{"compound": "CeYRh2P2", "space_group": "Pc", "method": "HISS", "remark": "doubtful: it includes the strain energy of another functional's geometry", "ΔH_mix relative to YRhP (I41md) and CeRhP (I41md) [meV atom⁻¹]": -0.022}
{"compound": "InGa2AlAs4", "space_group": "I-4, no. 82", "method": "r2SCAN+D3(BJ)", "calculated max. energy gap near EF [eV]": 1.204, "calculated electronic gap between occupied and empty levels [eV]": 1.204}
{"compound": "Ba3CoC4", "space_group": "P-1", "method": "r2SCAN", "DOS within ~0.4 eV of EF [states/eV per atom]": 0.409}
{"compound": "TlSe-type InGaSe2", "space_group": "I4/mcm", "method": "HSE06", "DOS within ~0.4 eV of EF [states/eV per atom]": 0.102}
{"compound": "AlSb (aluminium antimonide)", "space_group": "P42/mnm, no. 136", "system": "(100)-oriented surface, 15.0 Å film", "experiment": "AlSb (zincblende, F-43m): electron affinity 3.65 eV", "method": "BLYP", "electron affinity [eV]": 4.40}
{"compound": "LaGe (lanthanum monogermanide)", "space_group": "Cmcm, no. 63", "experiment": "volume 26.46 Å³/atom (diffraction)", "method": "PET-OMat-S (machine-learned potential)", "volume [Å³/atom]": 27.1}
{"compound": "Zr3TaS8", "space_group": "R-3m, no. 166", "method": "rVV10", "ΔHf [eV atom⁻¹]": -1.54}
{"compound": "RaHN", "space_group": "I4mm", "system": "C substituting for N, 1 in 8", "method": "DD-r2SCANH", "calculated electronic gap between occupied and empty levels [eV]": 0.000, "net spin magnetic moment per cell [μB]": 1, "maximum spin magnetic moment on a single atom [μB]": 0.428}